DFT-PBE predicts that Sb substituting for P (Sb(P)) in tetragonal LaRu2P2 [I4/mmm, tetragonal] (1 out of 10) has a density of states within about 0.4 eV of the Fermi level of 0.500 states/eV per atom.
r²SCAN+rVV10 gives BiSbTe3 [C2/m] a calculated band gap of 0.2 eV.
PET-MAD-S 1.6 (machine-learned potential) predicts that Zn2SeO [P-4m2] has a volume of 17 Å³ per atom.
DFT-PBEsol predicts that the (11-20) surface of GeSi4C [P3m1] (3.6 Å film) has an ionization potential of 5.0 eV.
DFT (LDA) gives rhombohedral AlInO3 [R3c, rhombohedral] a mean electron mass of 0.31 electron masses.
DFT-PBEsol gives a neutral Ga vacancy (V(Ga)) in hexagonal MnPtGa [P63/mmc, hexagonal] (pure-element reservoirs, 36-atom supercell) a defect formation energy of 1.9 eV.
DFT-PBEsol predicts that the (100) face of tetragonal BVS4 [I-4, tetragonal] (10.1 Å thick layer) has an ionization potential of 5.2 eV.
DFT-PBEsol gives the (11-20) surface of ScCu2N2Cl [P-6m2] (7.9 Å film) a surface energy of 0.6 J/m².
RPBE predicts that the (101) face of tetragonal RhPb2 [I4/mcm, tetragonal] (8.8 Å thick layer) has a work function of 3.6 eV.
DFT-HSE06 gives trigonal Hg3S2Te [P3m1, trigonal] a calculated gap between filled and empty levels of 0.164 eV.
DFT-r2SCAN gives Se substituting for P (Se(P)) (next to 4 Ga) in rhombohedral Ga6AlP2As5 [R3m, rhombohedral] (16.7% Se doping) a lattice constant a of 3.991 Å, a lattice constant c of 67.99 Å, a mean distance from the doped site to its 4 nearest neighbours of 2.570 Å and a change in volume per atom of 1.379 %.
DFT (LDA) gives the (010) surface of ScCu2AlO4 [C2/m] (7.6 Å film) an ionization potential of 4.7 eV.
DFT-PBE gives the (11-20) face of rhombohedral InGaZnO4 (IGZO) [R3m, rhombohedral] (8.2 Å thick layer) an electron affinity of 4.3 eV.
DFT-PBE predicts that rhombohedral Sc8AlGaN10 [R-3m, rhombohedral] (remark: doubtful: the gap is so narrow that the bands may be inverted) has a mean electron mass of 0.29 electron masses.
DFT-PBE gives the (0001) surface of alpha-quartz GeO2 [P3221] (11.4 Å film) a surface energy of 0.5 J/m².
rev-vdW-DF2 predicts that a neutral Mo vacancy (V(Mo)) (next to 6 Se) in trigonal ordered MoS0.5Se1.5 [P3m1, trigonal] (pure-element reservoirs, 24-atom supercell) (remark: doubtful: it includes the strain energy of another functional's geometry) has a defect formation energy of 4.9 eV.
PET-OMAD-S (machine-learned potential) gives Zn3CdTe4 [P-43m] an energy of mixing from ZnTe and CdTe in the F-43m structure of 9.344 meV/atom.
DFT-r2SCAN predicts that the (11-20) face of hexagonal NaSnP [P63mc, hexagonal] (5.8 Å thick layer) (remark: doubtful: it includes the strain energy of another functional's geometry) has a surface energy of 0.6 J/m².
DFT-HSE06 predicts that Se substituting for As (Se(As)) (site 1 of 2) in monoclinic Al7P2As2Sb3 [Cm, monoclinic] (1 out of 6) (remark: doubtful: the step to a band edge, which was taken from another method's bands, may not hold here) has a calculated gap between filled and empty levels of 0.000 eV.
DFT-PBEsol predicts that a 2D slab of Ti2STe2Se (remark: doubtful: it includes the strain energy of another functional's geometry) has an energy of mixing from Ti2SSe3 and Ti2STe3 as such sheets of 2.471 meV/atom.
DFT-PBEsol gives rhombohedral SnSSe [R3m, rhombohedral] a lattice constant a of 7.489 Å and a lattice constant c of 18.29 Å.
HSE06@PBE gives the (001) face of cubic zirconium oxysulfide (8.6 Å thick layer) a calculated smallest direct gap of 3.500 eV.
vdW-DF-C09 gives a neutral Ti vacancy (V(Ti)) in trigonal ordered Zr0.5Ti0.5S2 [P-3m1, trigonal] (24-atom simulation cell) (remark: doubtful: the moment doesn't fit the electron count, so bands are partly filled on this k-mesh) a calculated gap between filled and empty levels of 0.000 eV.
DFT-PBEsol predicts that monoclinic Fe2GeS2Se [Pc, monoclinic] has an energy of formation of -0.5 eV per atom.
DFT-PBE gives Sn2SiGe3 [Cmc21] (remark: doubtful) an elastic Debye temperature of 297.7 K.
DFT-PBEsol gives orthorhombic Li2CuO2 (lithium cuprate) [Immm, orthorhombic] an energy of formation of -1.4 eV per atom. Experimentally, it has a formation enthalpy of -778.2 kJ/mol (powder, 298 K, oxide melt drop solution calorimetry).
DFT-PBEsol predicts that a neutral Ru vacancy (V(Ru)) in rutile-type ruthenium dioxide (in-plane strain: +1% biaxial, plane: (001), cell size: 24 atoms, μ_Ru at the Ru-rich limit) has a defect formation energy of 2.7 eV.
DFT-PBE predicts that the (100) face of tetragonal LaSbTe [P4/nmm, tetragonal] (8.8 Å thick layer) has a calculated smallest direct gap of 0.224 eV.
DFT-PBEsol predicts that the (100) face of orthorhombic Si2CGe [Pmn21, orthorhombic] (5.1 Å thick layer) has a surface energy of 1.4 J/m².
DFT-HSE06 gives Sb substituting for W in 2H-WSe2 [P63/mmc] (1 in 8) (remark: doubtful) a net spin moment of the cell of 1 μB.
HSE06@PBE gives monoclinic Hf5ZrN6O3 [Cm, monoclinic] a calculated band gap of 3.2 eV.
HSE06@PBE predicts that monoclinic K6BiSbS8 [Cm, monoclinic] has a calculated gap between filled and empty levels of 2.249 eV.